| Compound | Space group | System | Method | Remark | Result | measured |
|---|---|---|---|---|---|---|
| Sn4Ge3Pb3 | Imm2 | - | MACE-MPA-0 (machine-learned potential) | - | lowest optical phonon frequency at Γ (imaginary shown as negative) 14.15 cm-1 | - |
| cubic NaAu2 | No. 227 | - | vdW-DF-cx | - | average volume per atom 20.4 A^3/atom | volume 20.16 Å³/atom (diffraction) |
| ordered MoSe0.5Te1.5 | - | two-dimensional crystal | LDA | doubtful | EA 4.25 eV | - |
| rhombohedral CsO3Cl | No. 160 | -1.5% biaxial strain in the (11-20) plane | PBE+D3(BJ) | - | average volume per atom 20.2 A^3/atom | unstrained CsO3Cl (R3m): volume 19.67 Å³/atom (298 K, diffraction) |
| YGe2TaO6 | Fm-3m | - | PBE | doubtful | mh* (harmonic average over directions) 1.739 m0 | - |
| orthorhombic Pb3ZrSn2O9 | No. 65 | - | r2SCAN+rVV10 | - | effective mass of electrons 0.32 m0 | - |
| cubic Y3GaP4 | No. 221 | on the lattice of Y3InP4 | r²SCAN | doubtful | N(E) within ~0.2 eV of EF 0.235 states/eV per atom | - |
| NiAsSe | Immm | - | LAK | - | N(E) within ~0.2 eV of EF 0.345 states/eV per atom | - |
| trigonal CrTiNbN3 | No. 164 | P-3m1 order with 33% unlike pairs | PET-OMat-S (machine-learned potential) | - | bulk modulus B 250 GPa | - |
| ZrGeTe | P4/nmm | - | MACE-MPA-0 (machine-learned potential) | doubtful: it relaxed to a cell whose proportions differ from the given one's by over 8% | GH 67.67 GPa; Young's modulus E in the Hill approximation 162.2 GPa; C11 173.7 GPa; C12 61.00 GPa; C13 54.07 GPa; C33 129.8 GPa | - |
| monoclinic BaFeCu9As4 | No. 12 | - | PBE | - | net magnetization 0.19 μ_B/atom | - |
| rhombohedral ZrVWC2 | No. 160 | +2.4% biaxial strain in the (0001) plane, other dimensions held | PBEsol | - | N(E) within ~0.2 eV of EF 0.330 states/eV per atom; energy relative to the unstrained structure 21.00 meV atom⁻¹; mean in-plane normal stress in the tension-positive convention 11.34 GPa | - |
| monoclinic Mo3Ti4N7 | No. 12 | - | optB86b-vdW | - | N(E) within ~0.4 eV of EF 0.388 states/eV per atom | - |
| rhombohedral Bi2RuFeO6 | No. 146 | -0.8% uniaxial strain along [0001] | PBEsol | doubtful | average volume per atom 12.1 A^3/atom | - |
| YGa3O6 | R3 | -2% biaxial strain in the (0001) plane | PBE | doubtful | mh* (harmonic average over directions) 2.741 m0 | - |
| orthorhombic ordered Mg0.5Zn0.5O | No. 31 | - | rigid-ion Morse (force field) | - | average volume per atom 11.8 A^3/atom | - |
| monoclinic PdNi | No. 12 | - | MEAM (force field) | - | average volume per atom 13.1 A^3/atom | - |
| tetragonal VN | No. 139 | - | PET-OMat-S (machine-learned potential) | - | average volume per atom 8.8 A^3/atom | VN (Fm-3m): volume 8.79 Å³/atom (diffraction) |
| orthorhombic HfSi3O8 | No. 71 | - | PBEsol | - | average volume per atom 9.0 A^3/atom | - |
| Al3As3N8 | P-6 | at 15 GPa | LDA | - | average volume per atom 11.1 A^3/atom | - |
| cubic Na3Sb | - | - | PBEsol | - | calculated smallest direct gap 0.474 eV | Na3Sb (hexagonal, Na3As type, P63/mmc): band gap 1.1 eV (n-type) |
| berlinite AlPO4 | No. 152 | +2% biaxial strain in the (0001) plane | LDA | doubtful | mh* (harmonic average over directions) 3.702 m0 | - |
| trigonal CaHfMoO6 | No. 149 | - | PBEsol | - | direction-averaged optical dielectric constant 4.790; directionally averaged long-wavelength refractive index 2.188; lowest optical phonon frequency at Γ (imaginary shown as negative) 14.66 cm-1 | - |
| SnGe6SeTe6 | Cm | - | PBEsol | doubtful: it includes the strain energy of another functional's geometry | formation energy per atom -0.12 eV/atom | - |